[DFT (PBE)] TiZrS3O (Amm2) (remark: doubtful): DOS near EF (about ±0.2 eV) = 0.071 states/eV per atom
[DFT (PBE)] tetragonal HZO (HfZrO4) (P-4m2, no. 115), at the lattice parameters of HfTiO4: average nearest-neighbor distance = 2.048 angstrom, avg. NN distance at the Zr site (4 neighbors) = 2.054 angstrom
[r2SCAN meta-GGA] galena (PbS) (Fm-3m): formation enthalpy = -0.70 eV per atom; vs measured: formation enthalpy -98 kJ/mol, or -0.508 eV per atom (give or take 0.023, at 298 K, by oxide melt solution calorimetry)
[PET-OMAD-S (machine-learned potential)] orthorhombic LiCuB2C2 (Imm2, no. 44): volume = 8.1 Å³/atom